DFT results

When ordered Cd0.2Zn0.8O in C2/m, #12 is calculated with DFT (PBEsol), the volume is 10 Å³ per atom. When ZrZn2Ge in P4/mmm, #123 is calculated with DFT (r2SCAN), the volume is 16 Å³ per atom. We ran WC on ordered In0.5Ga0.5As0.25P0.75 in R3m, #160 (1 GPa) and found that its volume is 24 Å³ per atom. When Sr3Ag2Zn in P2/m is calculated with r2SCAN+D3(BJ), the volume is 29 Å³ per atom. When Rh5Ni in P4/mmm, #123 (uniaxial strain ε = -2% along [001]) is calculated with r2SCAN-L, the volume is 13 Å³ per atom. When BeZn3S2TeSe in Amm2 is calculated with DFT (PBEsol), the volume is 21 Å³ per atom. We ran vdW-DF on NaAlSi in P63/mmc, #194 and found that its volume is 24 Å³ per atom. Measurements on NaAlSi (P4/nmm) find a volume of 21.03 Å³/atom (diffraction). When Ti2CO in I41/amd, #141 is calculated with hybrid DFT (HSE06), the volume is 10 Å³ per atom.